Calculated properties

CdSiP2 chalcopyrite | WC | calculated band gap 1.3 eV [experimental value: band gap = 2.2 eV]
ilmenite-type ZnGeO3 (space group R-3) | HSE | calculated band gap 4.4 eV
LuZnPO (space group #166), -2.4% [1-100] uniaxial strain, lateral dimensions fixed | TASK | calculated smallest direct gap 2.013 eV
Mo-Pt compound Mo5Pt3 (space group #65) | HSE | lowest optical phonon at the zone centre (negative if imaginary) 94.47 cm⁻¹
sodium potassium selenide NaKSe (space group #129) | SCAN | volume 30 Å³ per atom [experimental value: NaKSe (Pnma): volume = 28.00 Å³/atom (diffraction)]
paraelectric BaAl2O4, -1.5% strain applied along the [0001] axis | HSE | lattice constant a 5.226 Å | lattice constant c 8.754 Å | density 4.094 g/cm³ | mean distance to the nearest neighbour 1.900 Å | shortest distance from O to its first shell of neighbours 1.727 Å | longest distance from O to its first shell of neighbours 1.751 Å [experimental value: unstrained BaAl2O4 (P63): density = 3.99 g/cm³; unstrained BaAl2O4 (P6322): a = 5.224, c = 8.795 Å]
YScO2S (space group P4mm) | GGA-PBEsol | formation energy -3.2 eV per atom
zirconium vanadium carbide ZrV3C4 (space group #221), lattice parameters set to TaV3C4 values | GFN1-xTB (tight binding) (remark: without LO-TO splitting) | highest zone-center phonon frequency 1232 cm⁻¹
HfSnSe2Te2 (space group #164) | r²SCAN (remark: doubtful: it includes the strain energy of another functional's geometry) | formation energy -0.7 eV per atom
ZB GaAs, +4.5% shear, axes [001] and [110] | GFN1-xTB (tight binding) (remark: without LO-TO splitting) | highest zone-center phonon frequency 222 cm⁻¹ [experimental value: unstrained GaAs (F-43m): highest zone-centre phonon = 267.5 cm⁻¹ (zone-centre TO phonon)]
titanium tungsten carbide TiWC2 (space group #160) | GGA-PBEsol | volume 10 Å³ per atom
Ga6P2As3Sb (space group P-4m2), +3% biaxial strain in the (001) plane | AK13 | calculated band gap 1.1 eV
cobalt palladium zinc nitride CoPdZn2N (space group #123) | RPA@PBEsol (remark: doubtful: it includes the strain energy of another functional's geometry) | formation energy 0.1 eV per atom
cobalt iridium germanide CoIrGe2 (space group #31), -1% strain applied along the [010] axis | r²SCAN | volume 14 Å³ per atom
K2BiOF5 (space group I4mm) | GGA-PBEsol | mean electron effective mass 1.00 electron masses
copper aluminum tin oxide CuAlSn2O6 (space group #146), external pressure of 4 GPa | LDA | density of states within about 0.2 eV of the Fermi level 0.696 states/eV per atom
NiAs-type TiSe (space group #194), under biaxial strain of +2% in the (11-20) plane, other dimensions fixed | r²SCAN | lowest optical phonon at the zone centre (negative if imaginary) 158.2 cm⁻¹
Pd-Au-In compound Pd2AuIn4 (space group #12), +4.5% shear, axes [010] and [001] | mBEEF | density of states within about 0.2 eV of the Fermi level 0.386 states/eV per atom
Ir-Ag compound IrAg3 (space group #221) | MS2 (remark: doubtful) | density of states within about 0.2 eV of the Fermi level 0.762 states/eV per atom | mean Fermi velocity 4.344 10⁵ m/s
strontium calcium bismuth oxide SrCaBi2O6 (space group #146) | r2SCAN+D3(BJ)-ATM | volume 15 Å³ per atom
GaIn4P2As3 (space group #44) | r²SCAN (remark: without LO-TO splitting) | highest zone-center phonon frequency 329 cm⁻¹
Sr2Mn2OTe2F2 (space group #139), -1% strain applied along the [110] axis | HSE | lattice constant a 4.212 Å | lattice constant c 20.65 Å | density 5.388 g/cm³ | mean distance to the nearest neighbour 2.480 Å | shortest distance from O to its first shell of neighbours 2.106 Å | longest distance from O to its first shell of neighbours 2.106 Å
Mo5RuPtAl (space group Pmm2) | PET-OMat-S (machine-learned potential) | lowest optical phonon at the zone centre (negative if imaginary) 92.42 cm⁻¹
Ni-Al compound NiAl2 (space group #71) | LDA | volume 14 Å³ per atom